Ga2PAs [R-3m] was studied in DFT (PBEsol), where its ρ0λ within the basal plane equals 8.201 10⁻¹⁶ Ω m² and its out-of-plane (c-axis) ρλ product equals 8.468 10⁻¹⁶ Ω m².
ScPt [R-3m] was studied in DFT (PBEsol), where its elastic stiffness constant C33 equals 231.8 GPa, its elastic stiffness constant C44 equals 38.39 GPa, its highest Γ-point phonon frequency of the simulation cell equals 232.4 cm⁻¹, its νH equals 0.367, its polycrystalline longitudinal sound velocity equals 4.284 km/s and its transverse elastic wave velocity in the polycrystal equals 1.962 km/s.
CsCl-type YCu was studied in DFT (PBEsol), where its average volume per atom equals 20.1 Å^3/atom.
B2 cesium chloride (at 4.5 GPa) was studied in DFT (PBEsol), where its birefringence (ne − no) equals 0.000.
When LiCoO2 (R-3m) is measured, the Poisson's ratio is 0.24 (pulse-echo ultrasound), the longitudinal speed of sound is 6.96 km/s (roughly, at 95% of full density, by pulse-echo ultrasound, on a textured polycrystal) and the transverse speed of sound is 4.088 km/s (polycrystal, 95% dense, ultrasonic pulse-echo). HT-lithium cobalt oxide was studied in DFT (PBEsol), where its elastic stiffness constant C44 equals 62.75 GPa, its νH equals 0.259, its polycrystalline longitudinal sound velocity equals 7.413 km/s, its transverse elastic wave velocity in the polycrystal equals 4.226 km/s and its Debye temperature (elastic) equals 702.3 K.
Experimentally, ZnGeN2 (Pna21) has a highest zone-centre phonon of 785.9 cm⁻¹ (single crystal, polarized micro-Raman). Within RPBE, rhombohedral zinc germanium nitride [R3̄m] (remark: without LO-TO splitting) is found to have a highest optical phonon frequency at Γ of 593 cm⁻¹.
In the lab, unstrained ZnO (wurtzite, P63mc) shows a band gap of 3.2 eV. Within HSE06@PBE, zincite (zinc oxide) (+3.6% biaxial strain in the (0001) plane, other dimensions held) is found to have a calculated electronic band gap of 2.44 eV.
tetragonal Ti₂WAl₅ [P4/mmm] was studied in EAM (force field), where its average volume per atom equals 17.0 Å^3/atom.
Experimentally, Ti (P63/mmc) at ambient pressure has a C11 of 162.4 GPa (single crystal, 300 K). Experimentally, Ti (hcp, P63/mmc) at ambient pressure has a Young's modulus of 116 GPa. Experimentally, Ti (α, P63/mmc) at ambient pressure has a shear modulus of 45.6 GPa. Experimentally, Ti (α, hexagonal close-packed, P63/mmc) at ambient pressure has a C12 of 92 GPa (single crystal, 298 K, adiabatic). alpha-Ti [P63/mmc] (at 15 GPa) was studied in DFT (PBEsol), where its N(E) within ~0.2 eV of EF equals 0.971 states/eV per atom, its mean Fermi velocity ⟨vF⟩ equals 2.734 10⁵ m/s, its arithmetic mean of the Voigt and Reuss shear moduli equals 44.71 GPa, its E_Hill equals 123.2 GPa, its elastic stiffness constant C11 equals 229.3 GPa and its elastic stiffness constant C12 equals 142.3 GPa.
cubic LiGa [Fd3̄m] was studied in DFT (r2SCAN), where its νH equals 0.194, its polycrystalline longitudinal sound velocity equals 4.860 km/s, its transverse elastic wave velocity in the polycrystal equals 2.995 km/s and its Debye temperature (elastic) equals 401.7 K.
L12 Au3Ag [Pm-3m] was studied in DFT (LDA), where its average volume per atom equals 16.4 Å^3/atom.
In experiments on GaP (F-43m), the hole mass is 0.5 m_e (mean value). zinc-blende GaP [F-43m] was studied in DFT (LDA), where its harmonic mean of the directional hole effective masses equals 0.197 m0.
Within SCAN, fcc gold is found to have a N(E) within ~0.2 eV of EF of 0.274 states/eV per atom and a mean Fermi velocity ⟨vF⟩ of 13.90 10⁵ m/s.
As measured, PtSn (P63/mmc) at ambient pressure has a volume of 19.78 Å³/atom (diffraction). NiAs-type PtSn [P6₃/mmc] (at 4 GPa) was studied in LAK, where its average volume per atom equals 20.4 Å^3/atom.
Within DFT (PBE), tetragonal diplatinum silicide [I4/mmm] (at 6 GPa) is found to have a N(E) within ~0.2 eV of EF of 0.247 states/eV per atom and a mean Fermi velocity ⟨vF⟩ of 10.44 10⁵ m/s.
Within DFT (PBEsol), Ga2AlP3 [I-4m2] is found to have a lowest optical phonon frequency at Γ (imaginary shown as negative) of 95.59 cm⁻¹, a mean phonon thermal conductivity κph at a temperature of 300 K of 44.76 W/mK, a κL perpendicular to c at 300 K of 48.06 W/mK and a κl,avg (300 K, no isotope scattering) of 45.96 W/mK.
Within DFT (PBEsol), tetragonal TiCoIr₂ [P4mm] is found to have a ΔEf of -0.20 eV per atom.
Within DFT (PBEsol), tetragonal BaAl₄ [I4/mmm] is found to have an out-of-plane (c-axis) ρλ product of 52.14 10⁻¹⁶ Ω m².
In experiments on BaTe (Fm-3m), the volume is 42.62 Å³/atom (diffraction). NaCl-type barium telluride was studied in DFT (r2SCAN), where its average volume per atom equals 44.1 Å^3/atom.
Measurements on LiZnN (F-43m) find a band gap of 1.91 eV (at an unstated temperature). Within DFT (r2SCAN), Nowotny–Juza lithium zinc nitride is found to have a calculated electronic band gap of 1.11 eV.
Experiment gives Mg0.5Zn0.5O (alloy) a band gap of 4.5 eV (film). MgZnO2 [P4/mmm] (+1.2% biaxial strain in the (001) plane) was studied in HSE06@PBE, where its calculated electronic band gap equals 3.34 eV.
Within rSCAN, BaZn [Pm-3m] (on the lattice of BaHg) is found to have a N(E) within ~0.2 eV of EF of 0.779 states/eV per atom and a mean Fermi velocity ⟨vF⟩ of 6.022 10⁵ m/s.
When ZrN (Fm-3m) is measured, the Poisson's ratio is 0.25 and the Debye temperature is 515 K (B1, calorimetric, computed per mole of metal atoms only, low-temperature specific heat). Within DFT (PBEsol), rock-salt zirconium nitride is found to have a highest Γ-point phonon frequency of the simulation cell of 500.0 cm⁻¹, a νH of 0.254, a polycrystalline longitudinal sound velocity of 8.075 km/s, a transverse elastic wave velocity in the polycrystal of 4.638 km/s and a Debye temperature (elastic) of 673.4 K.
Within DFT (r2SCAN), blue gold (AuIn₂) (+2% uniaxial strain along [110]) is found to have a N(E) within ~0.2 eV of EF of 0.337 states/eV per atom, a mean Fermi velocity ⟨vF⟩ of 11.88 10⁵ m/s, a free-carrier plasma energy averaged over all directions of 7.503 eV, a ρ × λ (directional average) of 11.24 10⁻¹⁶ Ω m², an elastic strain energy of 2.134 meV/atom and a tension-positive uniaxial stress of 1.465 GPa.